Ga6AlInAs7Sb [Cm], -1% uniaxial strain along [001]
functional: r2SCAN
unit-cell parameter a: 13.44 Å
b-axis lattice constant: 8.184 Å
c-axis length: 6.988 Å
theoretical density: 5.213 g/cm3
mean distance to the closest neighbouring atom: 2.472 Å
smallest first-neighbour distance of antimony: 2.589 Å

PbCuSbTe3 [No. 11]
functional: r2SCAN
formation energy per atom: -0.2 eV/atom

Ga7AlTeSe7 [P3m1]
functional: HSE06+D3
average volume per atom: 26 Å3/atom

SnSe2 [No. 166], +3% uniaxial strain along [11-20]
functional: r2SCAN+rVV10
computed lowest direct bandgap: 0.779 eV
experiment: unstrained SnSe2 (CdI2 type, P-3m1): smallest direct gap = 1.62 eV (single crystal, 300 K, forbidden direct transitions, optical absorption edge)

EuMg2La [No. 225]
functional: BLYP+U+SOC
computed bandgap energy: 0.0 eV

monoclinic NbTe2 [No. 12], +2.25% uniaxial strain along [010]
functional: r2SCAN
near-Fermi-level density of states (DOS, window half-width ≈ 0.2 eV): 0.409 states/eV per atom
strain energy Es: 3.068 meV atom⁻¹
axial stress under uniaxial loading (tensile positive): 1.647 GPa

ZnN6 [No. 5]
functional: r2SCAN
smallest first-neighbour distance of zinc: 1.974 Å
distance from Zn to its farthest first-shell neighbor: 2.040 Å

Fe2Al [P-3m1]
functional: PET-OMat-S (machine-learned potential)
lowest q = 0 optical phonon frequency ν_opt (minus sign if imaginary): 182.4 cm-1

PMCA Ag2ZnSnS4, P-42m order with 67% unlike pairs
functional: HSE06
computed bandgap energy: 1.4 eV

C4H4N2O3 [No. 2], at 3 GPa
functional: r2SCAN+D3(BJ)
directional harmonic mean hole mass ⟨1/mh*⟩⁻¹: 2.888 m_e

Ge2Sb4SeTe7 [No. 6], +3.38% shear strain between [010] and [001]
functional: LDA
strain energy Es: 3.296 meV atom⁻¹
τ_shear: 1.032 GPa

Pt3Se [No. 63]
functional: vdW-DF2
remark: doubtful: it includes the strain energy of another functional's geometry
formation energy per atom: 0.4 eV/atom

L10 PtMn, +3% biaxial strain in the (100) plane
functional: PBEsol
average volume per atom: 15 Å3/atom
experiment: unstrained PtMn (P4/mmm): volume = 14.66 Å³/atom (diffraction)

MoPt3 [Pm-3m], -0.75% biaxial strain in the (001) plane
functional: PBEsol
near-Fermi-level density of states (DOS, window half-width ≈ 0.2 eV): 1.154 states/eV per atom
⟨vF⟩: 3.005 10⁵ m/s
spin polarisation of the electronic states near the Fermi level: 12.63 %
largest atomic spin magnetic moment: 1.159 Bohr magnetons
strain energy Es: 1.981 meV atom⁻¹
mean in-plane stress σ∥ (positive = tensile): -2.629 GPa

Sn4N5 [No. 12]
functional: MS-B86bl
near-Fermi-level density of states (DOS, window half-width ≈ 0.2 eV): 0.189 states/eV per atom

Ru2Co3Si10 [No. 166]
functional: LAK
near-Fermi-level density of states (DOS, window half-width ≈ 0.4 eV): 0.364 states/eV per atom

Sc3GaAl2N6 [No. 8]
functional: PBEsol
electron effective mass m*: 0.73 m_e

Hg2TeS [No. 123]
functional: PBEsol
near-Fermi-level density of states (DOS, window half-width ≈ 0.2 eV): 0.498 states/eV per atom
⟨vF⟩: 6.746 10⁵ m/s

MgHg4SeTe4 [Imm2]
functional: PET-OMAD-S (machine-learned potential)
formation energy per atom: -0.3 eV/atom

NbAl6 [C2/m], -0.8% uniaxial strain along [001]
functional: HSE06
average volume per atom: 16 Å3/atom

VCrFe4 [No. 216]
functional: r2SCAN
remark: doubtful
theoretical density: 6.990 g/cm3
mean distance to the closest neighbouring atom: 2.521 Å
unit-cell parameter a: 6.769 Å
mean bond length between the Cr site and its 16 nearest neighbours: 2.836 Å

ScSiO [No. 166]
functional: SevenNet-0 (machine-learned potential)
formation energy per atom: -2.1 eV/atom

CH3F2NOS [No. 2]
functional: DD-r2SCANH
computed lowest direct bandgap: 9.766 eV

Ga7N2P5 [No. 119]
functional: HSE06
computed lowest direct bandgap: 1.242 eV